According to PBEsol+U, NbVO5 (P4/nmm) (at a pressure of 9 GPa) has a volume per atom of 12.4 Å^3/atom.
According to LDA, FeSc3N (Pm-3m) has a computed bandgap energy of 0.00 eV.
At the HSE06 level, ScPtSn (P63mc) shows a computed bandgap energy of 0.00 eV.
According to rVV10, SrPbMg2O2S2 (P3m1) has a c33 of 92.93 GPa, a c44 of 30.45 GPa and a ν_VRH of 0.312.
At the r2SCAN level, Ba2SrMgO (P4/mmm) shows a density of states within about 0.4 eV of the Fermi energy of 0.748 states/eV per atom and a highest zone-center phonon frequency of the computed cell of 211.2 1/cm.
According to PBEsol, BaBiO2I (I4mm) (shear strain of +4.5% between the [100] and [001] directions) has a low-frequency dielectric constant of 23.1.
According to OFR2, La3P2Te (Immm) has a volume per atom of 28.9 Å^3/atom.
At the r2SCAN level, ordered ZnS0.25Se0.25Te0.5 (I-42m) (remark: doubtful) shows a c-axis phonon thermal conductivity κph at T = 300 K of 10.19 W/m·K.
According to SevenNet-0+D3(BJ) (machine-learned potential), Bi3AsO4F4 (P1) (remark: without LO-TO splitting) has a maximum zone-center phonon frequency (no LO-TO splitting) of 684 1/cm.
At the MACE-MPA-0 (machine-learned potential) level, Cs2NiPdCoS4 (C2/m) (remark: doubtful: it relaxed to a cell whose proportions differ from the given one's by over 8%) shows a K0 of 18 GPa.
At the r2SCAN level, ordered In0.8Ga0.2P0.6As0.4 (R3m) (-1.5% strain applied along the [11-20] axis) (remark: without LO-TO splitting) shows a maximum zone-center phonon frequency (no LO-TO splitting) of 337 1/cm.
At the r2SCAN level, zincblende cadmium(II) selenide (F-43m) (biaxial ε∥ = -1.5%, (111) plane) shows a volume per atom of 28.4 Å^3/atom. When unstrained CdSe (P63mc) is measured, the volume is 28.05 Å³/atom (diffraction).
According to HSEsol, Ti2ZnIn (P4/mmm) has a computed bandgap energy of 0.00 eV.
According to HSE06, ordered Mg0.5Hg0.5Te (R3m) has a volume per atom of 34.5 Å^3/atom.
At the r2SCAN level, Al6P2AsSb3 (P3m1) (biaxial ε∥ = +3%, (11-20) plane) shows a lowest Γ-point phonon frequency excluding acoustic modes (imaginary reported as negative) of 38.30 1/cm.
According to PBEsol, Mg2V2O7 (C2/m) (-0.5% biaxial strain in the (100) plane) has a low-frequency dielectric constant of 53.6. Experiment gives unstrained Mg2V2O7 (P-1) a static permittivity of 10.5 (polycrystal, microwave dielectric measurement).